Calculated properties

When Ag16BiMg8Ga7F56 (C2/m) is calculated with r²SCAN, the volume is 13.1 Å³/atom.
We ran r2SCAN0 on Y8Sc7SbO24 (P-1) and found that its density is 5.14 g/cm³ and its energy above competing phases is 90 meV/atom.
We ran r2SCAN+rVV10 on InSn2Br5 (I4/mcm) and found that its formation energy is -0.81 eV/atom.
When Cu2GaS3 (Cc) is calculated with HSE, the largest atomic moment is 0.22 μB and the magnetisation is 0.09 T.
We ran r2SCAN+rVV10, for its lowest face on Ga4GeSb2Te (I-42m) and found that its surface energy is 0.72 J/m² and its ionisation energy of the face is 4.79 eV.
When NbIr (Pmma) is calculated with r²SCAN, the bulk modulus is 272 GPa. Measurements on NbIr (CuAu type, P4/mmm) find a bulk modulus of 301 GPa.
When SrIrIn2 (Cmcm) is calculated with r²SCAN, the volume is 24.2 Å³/atom.
We ran r²SCAN on an isolated Ag impurity in Hf5MoN6 (C2/m) and found that its heat of solution of Ag is 1.05 eV, its heat of solution of Ag at saturation is 1.05 eV and its change of volume by one atom of Ag is 3.3 Å³.
When HoPt3 (Pm-3m) is calculated with r²SCAN, the density is 18.39 g/cm³, the energy above competing phases is -107 meV/atom and the states at Fermi level is 0.72 per eV per atom.
We ran r²SCAN on Co8N (Fm-3m) and found that its largest atomic moment is 2.12 μB, its magnetisation is 1.70 T, its size of the spin polarisation at Fermi level is 68 % and its lead of parallel spins over the best other order is 63 meV per magnetic atom.
When Cu8Hg3RhSi4Te8Se8 (C2) is calculated with r2SCAN+rVV10, the volume is 24.3 Å³/atom.
We ran HISS on Cu7AsS6 (P213) and found that its computed band gap by HISS is 1.30 eV and its computed excess of the least direct gap over the band gap by HISS is 0.00 eV.
We ran DD-RSH-CAM, as a correction to r2SCAN on the (010) surface of MgZnS2 (Pna21) and found that its ionisation energy by DD-RSH-CAM at the most stable face is 7.58 eV and its electron affinity by DD-RSH-CAM is 2.73 eV.
When Ge4Se3S (Pmn2_1) is calculated with HSE, the net magnetic moment is 0.00 μB/atom.
When KSbS2 (C2/c) is calculated with r²SCAN, the volume is 29.9 Å³/atom.
We ran r²SCAN on the (111) surface of Li2SnSeS2 (Cmc21) and found that its surface energy is 0.46 J/m2.
We ran PBE0 on Ba2Zn2(AsO4)2(TeO3) (P2_1/c) and found that its volume is 16.0 Å³/atom.
We ran r²SCAN on interstitial B in VP4 (C2/c) (remark: with the framework broken) and found that its binding energy of one added B atom is -2.09 eV.
We ran r2SCAN+rVV10 on a (21-30) slab of caesium magnesium chloride (CsMgCl3) (P6_3/mmc) and found that its surface energy is 0.27 J/m2.
When Rb3OF (C2/c) is calculated with HSE, the computed band gap is 1.53 eV.
We ran band alignment in G0W0 (on r2SCAN's bands) on a cadmium silicon diphosphide chalcopyrite(110) slab and found that its ionisation energy by G0W0 is 6.20 eV and its electron affinity by G0W0 is 4.11 eV.
When the (101) surface of SrZrSe3 (Pnma) is calculated with r2SCAN+rVV10, the surface energy is 0.45 J/m2.
When PdGeSb (Pbca) is calculated with r2SCAN+rVV10, the shear modulus is 55 GPa and the Young's modulus is 140 GPa.
We ran r2SCAN+U+rVV10 on the (0001) surface of hexagonal GeSb2Te4 (R-3m) and found that its surface energy is 0.16 J/m2.
When a Hf3AlC(150) slab (Cmcm) is calculated with r²SCAN, the work function is 3.61 eV.
We ran r2SCAN+rVV10 on Ti3O5 (C2/m) (remark: the magnetic order is undecided) and found that its net magnetic moment is 0.00 μB/atom.
When a RhTaO4(100) slab (I4_1md) is calculated with r2SCAN+rVV10, the semilocal electron affinity is 5.12 eV and the semilocal ionisation energy is 6.45 eV.
When pseudobrookite-type magnesium dititanate is calculated with r2SCAN+rVV10, the formation energy is -3.32 eV/atom. Experimentally, MgTi2O5 (Cmcm) has a formation enthalpy of -2509 kJ/mol (298 K, NIST-JANAF thermochemical tables).
When Bi8PdSi7O28 (P1) is calculated with r²SCAN, the bulk modulus is 53 GPa.
When ZrTe5 (Cmcm) is calculated with r2SCAN+D4, the net magnetic moment is 0.00 μB/atom.
We ran r²SCAN on a CaPdIn5(112) slab (P4/mmm) and found that its surface energy is 0.66 J/m2.
We ran r²SCAN on a Li2AgIn2(01-12) slab (R-3m) and found that its work function is 3.51 eV.